Benchmark for β-Zn3(BO3)(PO4)

Density: calculated: r²SCAN 4.35 g/cm³ | experiment: 4.34 g/cm³ (β, hexagonal, calculated from X-ray cell); 4.301 g/cm³ (β, hexagonal, calculated from X-ray cell); 4.33 g/cm³ (β, hexagonal, experimental)
Volume: calculated: r²SCAN 11.12 Å³/atom | experiment: 11.26 Å³/atom (294 K, diffraction)